Simulation summary

1. B2 RuAl, +1.5% shear deformation between [001] and [110]: HSEsol (remark: without LO-TO splitting) top zone-centre optical mode 337 cm-1
2. tetragonal Rh₂Ni₄In₂BC [I4/mmm, no. 139]: HISS calculated band-gap energy 0.00 eV
3. Zr2VCN [C2]: r2SCAN+SOC formation enthalpy -1.01 eV per atom
4. ilmenite CdSnO3 [R-3], +1.2% biaxial strain in the (10-10) plane: r²SCAN volume 13.2 Å³ per atom
5. orthorhombic ordered Bi₂Te₁.₅S₁.₅ [Pmn2₁, no. 31], +2.25% shear deformation between [010] and [100]: LDA calculated band-gap energy 0.63 eV [measured: unstrained Bi2Te1.5S1.5 (alloy, R-3m): band gap = 0.2 eV (ARPES at 10-80 K)]
6. β-SrCN₂ [R-3m, no. 166], +3.6% shear deformation between [11-20] and [0001]: HSE average nearest-neighbour interatomic distance 1.580 Å, shortest C nearest-neighbour distance 1.228 Å, distance from C to its farthest first-shell neighbor 1.228 Å
7. cubic Cr₃Ga [Fm-3m, no. 225]: HSE12 N(E) within ~0.2 eV of EF 0.367 states/eV per atom, spin polarization near EF 1.86 %, largest local spin magnetic moment μ_spin 3.848 μ_B
8. trigonal AgScMnCl₆ [P312, no. 149], in the unit cell of KScMnCl₆: TASK net magnetization 0.56 μ_B/atom
9. orthorhombic CsCuSe [Cmcm, no. 63]: optPBE-vdW formation enthalpy -0.80 eV per atom
10. trigonal GaAl₂BAs₄ [P3m1, no. 156]: r²SCAN conduction-band effective mass 0.11 m₀
11. MoZrTa2Si2 [Fmm2]: GGA-PBEsol minimum optical phonon frequency ω_min at the Γ point (imaginary modes negative) 112.8 cm-1, EPC constant λ 0.327, electron mean free path at 300 K 4.552 nm
12. MoRu2Zn [Fm-3m], at 10 GPa: HSE minimum optical phonon frequency ω_min at the Γ point (imaginary modes negative) 164.9 cm-1
13. monoclinic GaAl₅P₅As [Cm, no. 8], under biaxial strain of -1% in the (001) plane: GGA-PBEsol low-frequency dielectric constant 11.0
14. tetragonal SrSnN [P4/nmm, no. 129]: optB88-vdW volume 22.1 Å³ per atom
15. MgO2 [Pa-3], +3% uniaxial strain along [001], other dimensions held: DD-r2SCANH calculated minimum direct energy gap 8.904 eV [measured: MgO2 (Pa-3): optical gap = 4.41 eV (nanostructure, UV-Vis absorption)]
16. tetragonal Zr₃AgZn₂ [P4/mmm, no. 123]: rev-vdW-DF2 calculated band-gap energy 0.00 eV
17. orthorhombic La₂PdPt [Amm2, no. 38]: GGA-PBEsol intrinsic resistivity at 300 K 18.9 μΩ·cm
18. LuSbI6 [C2], +2% biaxial strain in the (001) plane, other dimensions held: HSE06+D3(BJ) (remark: without LO-TO splitting) top zone-centre optical mode 162 cm-1
19. monoclinic Sr₂SeS₂ [C2/m, no. 12]: GGA-PBEsol formation enthalpy -1.66 eV per atom
20. rhombohedral NiPtF₆ [R-3, no. 148]: AM05 volume 12.2 Å³ per atom [measured: volume = 12.00 Å³/atom (diffraction)]
21. Co2FeAl [Fm-3m], -2.4% uniaxial strain along [001]: r²SCAN calculated band-gap energy 0.00 eV
22. ScAgCuIn [F-43m], -1% biaxial strain in the (001) plane: SG4 N(E) within ~0.2 eV of EF 0.376 states/eV per atom, average band velocity magnitude at EF 5.914 10⁵ m/s, E(ε) − E(0) 1.066 meV atom⁻¹, ⟨σ∥⟩ (tension positive) -0.822 GPa
23. trigonal Rh₃P₃I₅F [P31m, no. 157]: r2SCAN+D3(BJ)-ATM+SOC volume 24.5 Å³ per atom
24. orthorhombic ordered Ba₀.₅Ca₀.₅F₂ [Cmc2₁, no. 36]: DD-PBE0+SOC calculated band-gap energy 11.53 eV